Computed values

Li<sub>2</sub>VSe<sub>2</sub> (space group P-4m2) / r2SCAN meta-GGA / N(E) within ~0.2 eV of E<sub>F</sub>: 0.291 states/eV per atom / spin polarisation in the vicinity of the Fermi level: 99.91 % / largest local magnetic moment (spin contribution): 2.573 μ_B
L12 Ni<sub>3</sub>Fe (space group Pm-3m) / r2SCAN meta-GGA / net spin moment: 1.3 μ_B/atom [measured: saturation moment per atom = 1.2 μB (Cu3Au type, ordered, approximate)]
InGa<sub>4</sub>P<sub>5</sub> (space group R3m), at a pressure of 0.5 GPa / GFN1-xTB (tight binding) / V/N: 23 Å3/atom
19H-SiC (space group P3m1), +0.5% (10-10) biaxial strain / DFT (PBE) / conduction-band effective mass: 0.40 m_0 [measured: unstrained SiC (phase not stated): electron mass = 0.6 m_e (mean value)]
In<sub>3</sub>GaS<sub>6</sub> (space group R3) / MS2 / hole eff. mass (directional harmonic avg.): 0.708 m_0
RuAl<sub>2</sub> (space group I4/mmm) / DFT (PBE) / V/N: 14 Å3/atom
Hg<sub>2</sub>AgF<sub>3</sub> (space group P-3m1) / SevenNet-0 (machine-learned potential) (remark: without LO-TO splitting) / maximum zone-center phonon frequency (no LO-TO splitting): 281 cm-1
BaTiO3 (space group Amm2), +2% biaxial strain in the (001) plane / DFT-LDA / cell length a: 4.013 Å / b: 5.717 Å / lattice constant c: 5.561 Å / crystallographic density D<sub>x</sub>: 6.070 g cm⁻³ / mean nearest-neighbor separation: 2.068 Å / minimum first-shell distance around O: 1.870 Å [measured: BaTiO3 (Amm2): a = 3.99, b = 5.669, c = 5.682 Å (diffraction, on the paper's own axes); unstrained BaTiO3 (perovskite, P4mm): density = 6 g/cm³ (approximate)]
Sr<sub>2</sub>MnCoO<sub>6</sub> (space group Fm-3m) / DFT (PBE) / cell length a: 7.708 Å / crystallographic density D<sub>x</sub>: 5.586 g cm⁻³ / mean nearest-neighbor separation: 2.084 Å
Gd<sub>2</sub>SnGe<sub>6</sub> (space group C2/m) / PBE+U / V/N: 23 Å3/atom
PbCaV<sub>2</sub>O<sub>6</sub> (space group P4/mmm) / SevenNet-0 (machine-learned potential) / V/N: 12 Å3/atom
WMoN<sub>2</sub> (space group P-3m1) / SevenNet-0 (machine-learned potential) / Hill-averaged shear modulus G<sub>H</sub>: 128.5 GPa / E<sub>Hill</sub>: 347.8 GPa / elastic constant C<sub>11</sub>: 569.2 GPa / elastic constant C<sub>12</sub>: 363.9 GPa / elastic constant C<sub>13</sub>: 216.9 GPa / elastic constant C<sub>33</sub>: 838.4 GPa
Cs<sub>2</sub>PdBr<sub>3</sub>Cl (space group Amm2) / HSE06 hybrid DFT / calculated minimum vertical band gap: 2.847 eV
Zn<sub>4</sub>ZrSb<sub>2</sub>As<sub>2</sub> (space group P4/mmm) / DFT (PBEsol) / cell length a: 3.935 Å / lattice constant c: 12.68 Å / crystallographic density D<sub>x</sub>: 6.310 g cm⁻³ / mean nearest-neighbor separation: 2.653 Å / minimum first-shell distance around Zn: 2.611 Å / longest Zn–neighbour distance in the first coordination sphere: 2.782 Å
ZrTiMo<sub>2</sub>Si<sub>4</sub> (space group Pmm2), uniaxial strain ∥ [001]: -2% / r2SCAN meta-GGA / V/N: 16 Å3/atom
double perovskite LiLa<sub>2</sub>RuO<sub>6</sub> / DFT (PBE) (remark: not the ground state) / V/N: 13 Å3/atom [measured: volume = 12.20 Å³/atom (diffraction)]
RuIr<sub>3</sub>Ni<sub>2</sub>Si<sub>3</sub> (space group P3m1) / PET-OMAD-S (machine-learned potential) / V/N: 14 Å3/atom
AgCuAu<sub>2</sub>Sn<sub>2</sub> (space group Immm), +2% (010) biaxial strain, out-of-plane dimension fixed / DFT (PBE) / mean nearest-neighbor separation: 2.822 Å / minimum first-shell distance around Sn: 2.846 Å / longest Sn–neighbour distance in the first coordination sphere: 3.156 Å
Cs<sub>4</sub>Si<sub>3</sub>Te<sub>3</sub> (space group Fmm2) / r2SCAN meta-GGA / enthalpy of formation: -0.5 eV per atom
TaSiC2 (space group P3m1) / PET-MAD-S 1.6 (machine-learned potential) / lowest zone-centre optic mode frequency (negative when imaginary): 86.17 cm-1
HfZr<sub>3</sub>N<sub>4</sub> (space group R-3m) / DFT (PBEsol) / cell length a: 3.206 Å / lattice constant c: 31.52 Å / crystallographic density D<sub>x</sub>: 9.025 g cm⁻³ / mean nearest-neighbor separation: 2.258 Å / minimum first-shell distance around Hf: 2.237 Å / longest Hf–neighbour distance in the first coordination sphere: 2.237 Å
GaBP<sub>2</sub> (space group P3m1) / DFT (PBEsol) / V/N: 16 Å3/atom
MnRu<sub>3</sub> (space group P2/m), fixed MnFe<sub>3</sub> cell / WC / N(E) within ~0.2 eV of E<sub>F</sub>: 1.091 states/eV per atom / Fermi-surface average of v<sub>F</sub>: 3.293 10⁵ m/s / spin polarisation in the vicinity of the Fermi level: 20.72 % / largest local magnetic moment (spin contribution): 1.823 μ_B
PdAuSn8 (space group C222) / r2SCAN meta-GGA (remark: doubtful: the k-mesh, or the interpolation on it, may be too coarse) / N(E) within ~0.2 eV of E<sub>F</sub>: 0.367 states/eV per atom